| crystal | symmetry | system | experimental value | functional | remark | maximum zone-center phonon frequency (no LO-TO splitting) [cm^-1] |
|---|---|---|---|---|---|---|
| Pb2HfSnO6 | P4/mmm | - | - | SevenNet-0 (machine-learned potential) | without LO-TO splitting | 724 |
| PtPdGa₂ | P4/mmm | fixed PtNiGa₂ cell | - | PET-OMat-S (machine-learned potential) | without LO-TO splitting | 224 |
| HfCrN2 | P-6m2 | - | - | SevenNet-0 (machine-learned potential) | without LO-TO splitting | 621 |
| AlIn3P4 | P-43m | - | - | r2SCAN | without LO-TO splitting | 394 |
| wurtzite GaP | P63mc | - | GaP (zinc blende, F-43m): highest zone-centre phonon = 367 cm⁻¹ (Raman spectroscopy) | GFN1-xTB (tight binding) | without LO-TO splitting | 314 |
| YAlO₃ | Pm-3m | fixed LaAlO₃ cell | - | MACE-MPA-0 (machine-learned potential) | without LO-TO splitting | 635 |
| NiAs-type NiBi | P6₃/mmc | - | - | PET-OMAD-S (machine-learned potential) | without LO-TO splitting | 210 |
| GeSb₂Se₂Te₂ | Imm2 | - | - | MACE-MPA-0 (machine-learned potential) | without LO-TO splitting | 192 |
| L12 ScAl₃ | - | - | - | SevenNet-l3i5 (machine-learned potential) | without LO-TO splitting | 269 |
| InGa2AlSb4 | Cm | - | - | PET-OMat-S (machine-learned potential) | without LO-TO splitting | 297 |
| W2MoO9 | Cmmm | - | - | PET-OMat-S (machine-learned potential) | without LO-TO splitting | 933 |
| Pb₆OS₅ | C2/m | - | - | SevenNet-0 (machine-learned potential) | without LO-TO splitting | 267 |
| BiVO₄ | Cmmm | - | BiVO4 (monoclinic, C2/c): highest zone-centre phonon = 825 cm⁻¹ (powder, Raman spectroscopy) | PET-MAD-S 1.6 (machine-learned potential) | without LO-TO splitting | 657 |
| CsCl-type ZrRh | - | - | - | PBE | without LO-TO splitting | 154 |
| Ba2ZrSnO6 | P4/mmm | - | - | MACE-MPA-0 (machine-learned potential) | without LO-TO splitting | 687 |
| Cd₂SeTe | P3m1 | (0001)-plane biaxial strain: +3%, cell clamped out of plane | - | bond-order (force field) | without LO-TO splitting | 200 |
| Co2AgCu | P-6m2 | - | - | EAM (force field) | without LO-TO splitting | 270 |
| Ir₂PtNiSi₄ | Pm | - | - | SevenNet-0 (machine-learned potential) | without LO-TO splitting | 343 |
| Mn₂Fe₂PdNi₃ | P4mm | - | - | PET-OMat-S (machine-learned potential) | without LO-TO splitting | 260 |
| Cd4Pb2S5Te | P3m1 | - | - | revPBE | without LO-TO splitting | 279 |
| marcasite-type RuP₂ | - | +1% [100] uniaxial strain | - | PBEsol | without LO-TO splitting | 506 |
| CV₂ | P-3m1 | - | - | PBE | without LO-TO splitting | 680 |
| ZrTiTe₄ | - | two-dimensional structure, biaxial in-plane strain ε = -1.2% | - | PET-OMat-S (machine-learned potential) | without LO-TO splitting | 239 |
| monoclinic NaOH | P2₁/m | biaxially strained by -1% in the (001) plane | - | r2SCAN | without LO-TO splitting | 3807 |